Simulation summary

cubic ordered Ba0.5Sr0.5TiO3 (Fm-3m) by G₀W₀@r²SCAN => bandgap calculated with G0W0 3.42 eV [experiment: Ba0.5Sr0.5TiO3 (alloy, Pm-3m): optical gap = 3.05 eV (film, spin-coated at 5500 rpm on Si, annealed at 850 C, Tauc plot from reflectance)]
orthorhombic BeGeN2 (Pna2_1), atoms: as cut by G₀W₀@r²SCAN => bandgap calculated with G0W0 5.56 eV [experiment: BeGeN2 (Pmc21): band gap = 4.9 eV (powder, diffuse reflectance)]
monoclinic ditin trioxide (P2_1/c) by G₀W₀@r²SCAN => bandgap calculated with G0W0 3.07 eV
tetragonal Be4CdTe5 (I-4) by G₀W₀@r²SCAN => bandgap calculated with G0W0 3.34 eV
triclinic AgGaS5Zn3 (P1) by G₀W₀@r²SCAN => bandgap calculated with G0W0 3.10 eV
alpha-hafnium oxyphosphate by G₀W₀@r²SCAN => bandgap calculated with G0W0 8.08 eV
monoclinic Al2Te5 (C2/m) by G₀W₀@r²SCAN => bandgap calculated with G0W0 1.60 eV
orthorhombic AgGaMgTe3 (C222_1) by G₀W₀@r²SCAN => bandgap calculated with G0W0 2.00 eV
tetragonal Ga2S2Te (I4_1md) by G₀W₀@r²SCAN => bandgap calculated with G0W0 3.53 eV
cubic F6InTa (Fm-3m) by G₀W₀@r²SCAN => bandgap calculated with G0W0 7.62 eV
wolframite indium orthoniobate by G0W0 for the filled bands (from r²SCAN, with r²SCAN's spin-orbit coupling) => bandgap calculated with G0W0 5.13 eV, upper VB width Wv (G0W0) 5.85 eV, computed G₀W₀ quasiparticle gap less the width of the topmost group of valence bands -0.72 eV
triclinic SScSe (P-1) by G₀W₀@r²SCAN => bandgap calculated with G0W0 1.95 eV